{"compound": "Sn2PtS2Se4", "space_group": "P3m1, trigonal", "system": "neutral V_Se defect (site 4 of 4), 36 atoms per supercell", "method": "N12-SX", "calculated largest spacing between adjacent energy levels near the Fermi level [eV]": 0.609, "calculated electronic gap between occupied and empty levels [eV]": 0.609}
{"compound": "Cs2Sn2O3", "space_group": "R-3m, rhombohedral", "method": "rMS-RPBEl", "calculated largest spacing between adjacent energy levels near the Fermi level [eV]": 1.269, "calculated electronic gap between occupied and empty levels [eV]": 1.269}
{"compound": "CsAgPSe3", "space_group": "P21/c", "system": "S substituting for P, 1 in 4", "method": "HSE06", "calculated largest spacing between adjacent energy levels near the Fermi level [eV]": 1.182, "calculated electronic gap between occupied and empty levels [eV]": 1.182, "net spin magnetization integrated over the cell [Bohr magnetons]": 1, "maximum local spin moment [Bohr magnetons]": 0.438, "lab value": "undoped CsAgPSe3 (P21/c): band gap 2.55 eV (powder, 295 K, diffuse reflectance)"}
{"compound": "Ba2PbB6O12", "space_group": "R-3, rhombohedral", "system": "Rb_Ba defect, 1-in-4 replacement", "method": "r2SCAN", "calculated largest spacing between adjacent energy levels near the Fermi level [eV]": 3.707, "calculated electronic gap between occupied and empty levels [eV]": 0.385}
{"compound": "Sr2CaPbS4", "space_group": "P2/m", "system": "Al substituting for Pb, 16.7% Al", "method": "OFR2", "calculated largest spacing between adjacent energy levels near the Fermi level [eV]": 1.374, "calculated electronic gap between occupied and empty levels [eV]": 0.595}
{"compound": "2H-barium nickelate", "space_group": "P63/mmc, hexagonal", "system": "As_Ni defect, 1-in-6 replacement", "method": "PBEsol", "calculated largest spacing between adjacent energy levels near the Fermi level [eV]": 0.987, "calculated electronic gap between occupied and empty levels [eV]": 0.000}
{"compound": "SrCa2As2", "space_group": "P-3m1, trigonal", "system": "Mg_Ca defect, 1-in-12 replacement", "method": "r2SCAN0", "calculated largest spacing between adjacent energy levels near the Fermi level [eV]": 3.058, "calculated electronic gap between occupied and empty levels [eV]": 3.058}
{"compound": "ReOF2", "system": "neutral V_F defect (site 2 of 2) in a sheet, 32 atoms per supercell", "method": "HSE06", "calculated largest spacing between adjacent energy levels near the Fermi level [eV]": 0.385}
{"compound": "alpha-zinc orthovanadate", "system": "Nb_V defect, 1-in-4 replacement", "method": "DD-r2SCANH", "calculated largest spacing between adjacent energy levels near the Fermi level [eV]": 5.216, "calculated electronic gap between occupied and empty levels [eV]": 5.216, "lab value": "undoped Zn3V2O8 (Cmce): band gap 2.96 eV (powder, UV-vis absorption edge with integrating sphere)"}
{"compound": "Cs5CuSb2", "space_group": "R-3m, rhombohedral", "system": "neutral Sb_Cu defect, 32 atoms per supercell", "method": "HSEsol", "calculated largest spacing between adjacent energy levels near the Fermi level [eV]": 1.189, "calculated electronic gap between occupied and empty levels [eV]": 1.189}
{"compound": "germanium nitride (Ge3N4)", "space_group": "I41/amd, tetragonal", "system": "Nb_Ge defect (4-fold site), 1-in-12 replacement", "method": "r2SCAN0", "remark": "doubtful: a hybrid seldom loses a moment, so this one has probably kept a false state from its start", "calculated largest spacing between adjacent energy levels near the Fermi level [eV]": 3.084, "calculated electronic gap between occupied and empty levels [eV]": 0.000, "net spin magnetization integrated over the cell [Bohr magnetons]": 0.000, "maximum local spin moment [Bohr magnetons]": 0.001}
{"compound": "6H-Ba3SrTa2O9", "method": "MS1", "calculated largest spacing between adjacent energy levels near the Fermi level [eV]": 4.496, "calculated electronic gap between occupied and empty levels [eV]": 4.496}
{"compound": "V2O5", "space_group": "Cc", "system": "neutral He interstitial, 28-atom cell", "method": "HSE06", "remark": "doubtful: the cells may differ in a second way, such as a distortion that only some of them made, so their differences needn't come from the stated change", "calculated largest spacing between adjacent energy levels near the Fermi level [eV]": 2.860, "calculated electronic gap between occupied and empty levels [eV]": 2.860, "lab value": "undoped V2O5 (orthorhombic alpha-V2O5, Pmmn): optical gap 2.47 eV (powder, UV-Vis absorption)"}
{"compound": "2H-SnS2", "space_group": "P-3m1", "system": "Ru substituting for Sn, 1 in 9", "method": "DD-r2SCANH", "calculated largest spacing between adjacent energy levels near the Fermi level [eV]": 0.826, "calculated electronic gap between occupied and empty levels [eV]": 0.000, "net spin magnetization integrated over the cell [Bohr magnetons]": 2, "maximum local spin moment [Bohr magnetons]": 1.370, "lab value": "SnS2 (P-3m1): band gap 2.1 eV (n-type)"}
{"compound": "BaAu2SnS4", "space_group": "C2221, orthorhombic", "system": "Pb_Sn defect, 1-in-4 replacement", "method": "r2SCANh", "calculated largest spacing between adjacent energy levels near the Fermi level [eV]": 1.230, "calculated electronic gap between occupied and empty levels [eV]": 1.230}
{"compound": "Ba2Ca2As2O", "space_group": "I4/mmm, tetragonal", "system": "neutral Ca_Ba defect, 35 atoms per supercell", "method": "HSE06", "calculated largest spacing between adjacent energy levels near the Fermi level [eV]": 1.237, "calculated electronic gap between occupied and empty levels [eV]": 1.237}